tetragonal VSb2 (I4/mcm, #140) (-2% biaxial strain in the (110) plane) was studied in HISS, where its calculated VBM–CBM gap equals 0.00 eV. Within BEEF-vdW, tetragonal HfZrTaCu (I4/mmm, #139) is found to have a calculated VBM–CBM gap of 0.00 eV. Within DD-r2SCANH+SOC, orthorhombic CdSn2O5 (Cmcm, #63) is found to have a calculated VBM–CBM gap of 3.26 eV. Within B1WC, CuIn2AsSe2 (I-4m2) (-1.5% biaxial strain in the (001) plane) is found to have a calculated VBM–CBM gap of 0.39 eV. Within optB88-vdW, monoclinic ordered Mg0.25Cd0.75Te0.25S0.5Se0.25 (Pm, #6) is found to have a calculated VBM–CBM gap of 0.79 eV. orthorhombic Cs2CdS2 (Ibam, #72) (+0.8% biaxial strain in the (010) plane) was studied in HSE06, where its calculated VBM–CBM gap equals 3.26 eV. tetragonal Ti4RhPd (P4/mmm, #123) was studied in HSE06, where its calculated VBM–CBM gap equals 0.00 eV. CuAu-ordered Ga0.5Al0.5N (at 16 GPa) was studied in PBEsol, where its calculated VBM–CBM gap equals 3.23 eV. Within HSE06, cubic TaRu2Cu (Fm-3m, #225) is found to have a calculated VBM–CBM gap of 0.00 eV. CaAl2As2 (R-3m) was studied in WC, where its calculated VBM–CBM gap equals 0.18 eV. tetragonal Ni3Zn (P4/mmm, #123) was studied in HSE06, where its calculated VBM–CBM gap equals 0.00 eV. Within LDA, monoclinic RhCuTe4 (P2/m, #10) (at 4 GPa) is found to have a calculated VBM–CBM gap of 0.00 eV. As measured, SnS2 (P-3m1) has a band gap of 2.17 eV. Within r2SCAN+rVV10, 2H-SnS2 is found to have a calculated VBM–CBM gap of 1.73 eV. Ga8NP7 (P-4m2) (on the lattice of Al8NP7) was studied in HSE06, where its calculated VBM–CBM gap equals 1.44 eV. When unstrained NbSiAs (P4/nmm) is measured, the band gap is 0 eV (a metal, no gap). tetragonal NbSiAs (P4/nmm, #129) (-2% biaxial strain in the (110) plane) was studied in PBEsol, where its calculated VBM–CBM gap equals 0.00 eV. Within HSE12s+SOC, orthorhombic NbMo5PtAl (Pmm2, #25) is found to have a calculated VBM–CBM gap of 0.00 eV. monoclinic La3GeSe2 (C2/m, #12) was studied in PBEsol, where its calculated VBM–CBM gap equals 0.00 eV. Within DSH, monoclinic Cs3Tl2InO6 (C2/m, #12) is found to have a calculated VBM–CBM gap of 3.26 eV. In the lab, WSSe (P3m1) shows an optical gap of 1.9 eV (film, 1 layer, 0 K, photoluminescence). WSSe (P-3m1) (-0.8% biaxial strain in the (0001) plane) was studied in DD-r2SCANH, where its calculated VBM–CBM gap equals 1.35 eV. Within HSE06, orthorhombic SrZn2O3 (Immm, #71) (-4.5% biaxial strain in the (001) plane, other dimensions held) is found to have a calculated VBM–CBM gap of 3.11 eV. orthorhombic InGa2P2As (Imm2, #44) was studied in HSE06, where its calculated VBM–CBM gap equals 1.53 eV. Within HSE06, hexagonal BaGa5 (P6/mmm, #191) is found to have a calculated VBM–CBM gap of 0.00 eV. tetragonal YZnGa5 (P4/mmm, #123) was studied in HISS, where its calculated VBM–CBM gap equals 0.00 eV. Within LDA, LaRu2Ga2C (P4/mmm) is found to have a calculated VBM–CBM gap of 0.00 eV. Within CAM-B3LYP, tetragonal B2NAs (P-4m2, #115) (-1.6% uniaxial strain along [001]) is found to have a calculated VBM–CBM gap of 3.84 eV. Within HSE06, orthorhombic TiWCoCu (Pmmm, #47) (+1% uniaxial strain along [001]) is found to have a calculated VBM–CBM gap of 0.00 eV. Within HSE06, monoclinic ordered HgGaS1.5Se0.5 (Cm, #8) is found to have a calculated VBM–CBM gap of 0.00 eV. trigonal Mn9CoPt2 (P-3m1, #164) was studied in HSE06 (remark: not the ground state), where its calculated VBM–CBM gap equals 0.00 eV. Mn6SiGe2 (P-62m) was studied in PBEsol+DMFT, where its calculated VBM–CBM gap equals 0.00 eV. In3AlAs2Sb2 (Pmm2) (+2% uniaxial strain along [010]) was studied in r2SCAN0, where its calculated VBM–CBM gap equals 1.34 eV. Within BLYP, hexagonal NbCu2 (P6/mmm, #191) is found to have a calculated VBM–CBM gap of 0.00 eV. tetragonal ordered Hf1.5Ti0.5Rh (P4mm, #99) was studied in optB88-vdW, where its calculated VBM–CBM gap equals 0.00 eV.